First-principles data

PbTi2MnO6 in R3, no. 146 | r2SCAN meta-GGA (remark: doubtful: it includes the strain energy of another functional's geometry) | ΔEf: -2.66 eV per atom
Al5P4As in R3m, no. 160 | DFT-LDA | directionally averaged hole effective mass (harmonic mean): 0.355 m_0
Zr2SeTe3 in P-3m1 | PBE+D3(BJ) | average volume per atom: 28.0 Å³ per atom
Zr2SrBaO6 in Pmm2, no. 25 | SevenNet-l3i5 (machine-learned potential) | minimum optical phonon frequency ω_min at the Γ point (imaginary modes negative): 52.04 cm-1
alpha-yttrium, under 4 GPa | MEAM (force field) | average volume per atom: 30.7 Å³ per atom; vs experiment: Y (P63/mmc) at ambient pressure: volume = 33.18 Å³/atom (diffraction)
Al3CuPt in P3m1, no. 156 | PET-OMat-S (machine-learned potential) | ΔEf: -0.61 eV per atom
GaInN2 in Cm, no. 8, under biaxial strain of -1.5% in the (010) plane | MACE-MPA-0 (machine-learned potential) | total energy per atom referenced to zero strain: 4.993 meV/atom | half-trace of the in-plane stress tensor (compression negative): -3.882 GPa
wurtzite gallium arsenide | DFT (PBEsol) | average volume per atom: 22.6 Å³ per atom; vs experiment: GaAs (F-43m): volume = 22.59 Å³/atom (diffraction)
NbTa5Sb2 in P-4m2, no. 115, +2% (001) biaxial strain, out-of-plane dimension fixed | LAK | N(E) within ~0.2 eV of EF: 0.360 states/eV per atom | total energy per atom referenced to zero strain: 20.81 meV/atom | half-trace of the in-plane stress tensor (compression negative): 8.304 GPa
indium(III) chloride, two-dimensional crystal | PBE0@PBE | IP: 9.57 eV
BiSb3Se6 in R3m, no. 160, applied [1-100]–[0001] shear of +2.25% | PBE+D3(BJ) | mean NN distance: 2.841 Å | shortest bond length from Se to its first coordination sphere: 2.795 Å | longest Se bond length in the first coordination shell: 3.062 Å
W3NbSi8 in C2/m, no. 12 | MACE-MPA-0 (machine-learned potential) | average volume per atom: 13.7 Å³ per atom
OsAl2 in I4/mmm, +1.6% biaxial strain in the (001) plane | PET-OMAD-S (machine-learned potential) (remark: without LO-TO splitting) | maximum zone-center phonon frequency (no LO-TO splitting): 448 cm-1
PbCdCa in P-62m, no. 189 | r2SCAN meta-GGA | N(E) within ~0.2 eV of EF: 0.143 states/eV per atom
SrBa2O3 in P-3m1, no. 164, under 2 GPa | DFT (PBE) | average volume per atom: 20.0 Å³ per atom
SnSiS2Se2, two-dimensional crystal, lattice fixed to that of SnGeS2Se2 | DFT (PBE) (remark: doubtful) | IP: 6.23 eV